Simulation summary

crystal, symmetry, system, method, result, expt.
KIr4Si4 (potassium iridium silicide), P4/mmm, -, r2SCAN, formation energy -0.5 eV/atom, -
rocksalt PbTe, Fm-3m, -, r2SCAN+rVV10, bulk modulus 45 GPa, "bulk modulus 45.6 GPa (rock salt, 0 K, ultrasonic wave velocity in single crystal)"
intermetallic Ir9HgAl8, P4/nmm, -, r2SCAN, formation energy -0.9 eV/atom, -
intermetallic Mg4NbRh4Al, Cmmm, -, r2SCAN, density 6.52 g/cm³; energy above competing phases 5 meV/atom; cohesive energy 4.49 eV/atom; states at Fermi level 0.32 per eV per atom, -
Ni15MnO16 (nickel manganese oxide), P-1, -, r2SCAN+U, volume 9 Å³/atom, -
Ga16V2O29, P321, -, r2SCAN+rVV10, volume 10 Å³/atom, -
FeGaAlSe4 (iron gallium aluminum selenide), I-4, "gap: HSE06, wavelength: 589, thickness: 500", "r2SCAN with independent particles and HSE06's gap, at long wavelengths", long-wave refractive index by independent particles 2.31; long-wave birefringence by independent particles 0.011, -
Na8La10N2S17, Cm, -, r2SCAN, magnetic moment 0.0 μB/atom, -
Bi3Al3W2S13 (bismuth aluminum tungsten sulfide), P312, (0001) slab, r2SCAN+rVV10, ionization potential 4.4 eV, -
intermetallic TiFeCo2, P4/mmm, "double counting: fixed, kelvin: 600", r2SCAN+DMFT at 600 K with a fixed double counting, "magnetic ions' share of the states at the poorer edge of the gap by DMFT, taken as 0 if there is no gap or a wide band sets it 0.00 %", -
Cr2W10N13 (chromium tungsten nitride), P4/mbm, -, r2SCAN, shear modulus 218 GPa; Young's modulus 538 GPa, -
PoTe5Y4, Pmc21, -, r2SCAN+rVV10, bulk modulus 57 GPa, -
Cd7InP16 (cadmium indium phosphide), P1, -, r2SCANh, calculated band gap with spin-orbit coupling 0.50 eV; energy above competing phases 47 meV/atom, -
Sc2Pd6B (scandium palladium boride), R-3m, (11-20) slab, r2SCAN, work function 4.5 eV, -
Al2BeGeN4, Pc, -, G0W0 with spin-orbit coupling, calculated band gap 5.9 eV, -
Hf3Co4Be7Si, Fm-3m, (110) surface, r2SCAN, surface energy 2.4 J/m2, -